Computed values

[DFT (PBE)] Li4As2O7 (C2): calculated band gap = 3.78 eV
[r²SCAN+rVV10] Bi2MnGaO6 (Cm): net moment = 0.40 μB per atom
[HSEsol] CuAl2PN4 (P-42m): net moment = 0.00 μB per atom
[HSE06 hybrid DFT] SrCdHf2S6 (P-31m): calculated least direct gap = 2.66 eV
[HSE06 hybrid DFT] CoTeO4 (I4_1md): band gap by HSE06 = 0.53 eV [experimental value: CoTeO4 (dirutile-type monoclinic, P21/c): band gap 2.42 eV (optical absorption spectroscopy)]
[r2SCAN meta-GGA] MgAu3 (Pm-3m): density = 14.77 g/cm³, cohesive energy = 3.39 eV/atom, states at Fermi level = 0.292 per eV per atom
[HSE06 hybrid DFT] CsAu3Se2 (P-3m1): calculated least direct gap = 3.35 eV, density = 7.09 g/cm³, energy above competing phases = -57 meV/atom
[r2SCAN meta-GGA] LiFeN (Pmn2_1): volume = 10.7 Å³ per atom
[r²SCAN+D4] C3NCl (P21/m): density = 1.61 g/cm³, energy above competing phases = 760 meV/atom
[DFT (PBE)] NdRuSi (P4/nmm): density = 7.29 g/cm³, energy above competing phases = -35 meV/atom, states at Fermi level = 0.70 per eV per atom
[r2SCAN meta-GGA] Rb3Na2Y5O10 (P-1): density = 4.63 g/cm³, cohesive energy = 5.61 eV/atom
[r2SCAN meta-GGA] Nb2MnB6 (P6/mmm): net moment = 0.00 μB per atom
[r2SCAN meta-GGA] Li3CuS2 (Ibam): density = 2.79 g/cm³, energy above competing phases = 26 meV/atom, cohesive energy = 3.59 eV/atom
[r2SCAN meta-GGA] GdNiC2 (Amm2): density = 8.02 g/cm³, energy above competing phases = -79 meV/atom, cohesive energy = 6.36 eV/atom, states at Fermi level = 0.30 per eV per atom
[HSE06 hybrid DFT] K2PtH4 (P42/mnm): calculated band gap = 4.44 eV
[DFT (PBE)] B2 HfOs, no spin: bulk modulus = 223 GPa
[PBE0] Be2ScF7 (C2): calculated least direct gap = 10.24 eV, density = 2.58 g/cm³, energy above competing phases = 23 meV/atom
[r2SCAN meta-GGA] Pa8Ni6In (R-3): energy of formation = -0.26 eV per atom
[DFT (PBE)] HfVF6 (Fm-3m): volume = 17.2 Å³ per atom [experimental value: volume 16.25 Å³/atom (diffraction)]
[r²SCAN+D4] LaBiOSe2 (P21/m): energy of formation = -1.94 eV per atom
[HSE06+D3] β-PtO2 (Pnnm): energy of formation = -0.45 eV per atom [experimental value: PtO2 (phase not stated): formation enthalpy -134 kJ/mol (298 K)]
[r2SCAN meta-GGA] Li5GeAs3 (Imm2): net moment = 0.00 μB per atom
[r2SCAN meta-GGA] UWC2 (Pnma): calculated band gap = 0.00 eV
[HSE06 hybrid DFT] CsNa2AuS2 (I4mm): calculated band gap = 3.15 eV